{"formula": "CaCdBr₄", "sg": "C2/m, #12", "case": "nanosheet, 1 layer", "xc": "LDA (VWN)", "calculated energy band gap [eV]": 3.17}
{"formula": "hcp hafnium", "case": "neutral interstitial H atom, 36-atom cell", "xc": "r2SCAN meta-GGA", "D(E) averaged from about 0.4 eV below to about 0.4 eV above EF [states/eV per atom]": 0.783}
{"formula": "trigonal Te", "sg": "P3121", "case": "I substituting for Te, 1 in 27", "xc": "r2SCAN+D3(BJ)", "remark": "doubtful: it includes the strain energy of another functional's geometry", "substitution energy [eV]": 0.36}
{"formula": "tetragonal diplatinum silicide(101) surface", "case": "13.1 Å film", "xc": "DFT (PBEsol)", "work function [eV]": 5.01, "observed": "Pt2Si (I4/mmm): work function 5.17 eV (photoemission in ultrahigh vacuum)"}